Calculated properties

According to r²SCAN, LaCuBiSb (P4/nmm) has a bulk modulus B of 65 GPa.
According to r²SCAN, NaLiTa2O6 (R3) (spin-restricted) has a bulk modulus B of 89 GPa.
At the r²SCAN level, cesium uranyl tetrachloride (C2/m) shows a bulk modulus B of 15 GPa.
At the r²SCAN level, EuNi5H3 (P6mm) shows a bulk modulus B of 127 GPa.
According to GGA-PBE, ScWC2 (P63/mmc) has a bulk modulus B of 256 GPa.
As measured, V3Si (Pm-3n) has a bulk modulus of 176 GPa (300 K). At the r²SCAN level, A15 trivanadium silicide (Pm-3n) (spin-restricted) shows a bulk modulus B of 209 GPa.
According to r²SCAN, Th2OsSi3 (Imm2) has a bulk modulus B of 132 GPa.
According to r²SCAN, TaCoB2 (Pnma) has a bulk modulus B of 314 GPa.
According to r²SCAN, Mo2CoP2 (Pnma) has a bulk modulus B of 233 GPa.
According to r²SCAN, V2Be2SiB (Cmcm) has a bulk modulus B of 212 GPa.
At the r²SCAN level, MnP-type rhodium monosilicide (spin-restricted) shows a bulk modulus B of 212 GPa.
According to r²SCAN, Ru3As4Te2 (P21/c) has a bulk modulus B of 140 GPa.
According to r2SCAN+rVV10, AgTeO3 (P21/m) has a bulk modulus B of 90 GPa.
According to r²SCAN, TiVIn2 (P4/mmm) has a bulk modulus B of 92 GPa.
According to r²SCAN, Ti5Al2C3 MAX phase has a bulk modulus B of 159 GPa.
According to r²SCAN, BaMnSn (P4/nmm) has a bulk modulus B of 34 GPa.
At the r2SCAN+rVV10 level, AcMg2InSe5 (Cmc21) shows a bulk modulus B of 58 GPa.
At the r²SCAN level, SrRhAl4Si2 (P4/mmm) (spin-restricted) shows a bulk modulus B of 95 GPa.
According to r²SCAN, ThMn2Si2 (I4/mmm) has a bulk modulus B of 106 GPa.
According to r2SCAN+rVV10, LaCl (R-3m) has a bulk modulus B of 24 GPa.
According to r2SCAN+rVV10, HfVF8 (Cmmm) has a bulk modulus B of 64 GPa.
According to r²SCAN, LuIrSe3 (Pnma) has a bulk modulus B of 97 GPa.
According to r²SCAN, Cu3Au-type MnZn3 has a bulk modulus B of 96 GPa.
According to r²SCAN, Y4Mg5Al3 (P-6m2) has a bulk modulus B of 56 GPa.
At the r²SCAN level, KLuCr2O8 (I-4) shows a bulk modulus B of 95 GPa.
According to r²SCAN, nickel diphosphide (Pnnm) has a bulk modulus B of 153 GPa.
According to r²SCAN, NaAu2Sn (Cmcm) has a bulk modulus B of 62 GPa.
At the r2SCAN+rVV10 level, NaMn2CrO6 (P63/m) shows a bulk modulus B of 75 GPa.
According to r²SCAN, chalcopyrite LiInTe2 (I-42d) has a bulk modulus B of 26 GPa.
At the r²SCAN level, V3Mn4Sb (Im-3m) shows a bulk modulus B of 98 GPa.
According to r²SCAN, LiSiBO4 (I-4) has a bulk modulus B of 102 GPa.
At the r2SCAN+rVV10 level, BaHgSe2 (I4/mcm) shows a bulk modulus B of 33 GPa.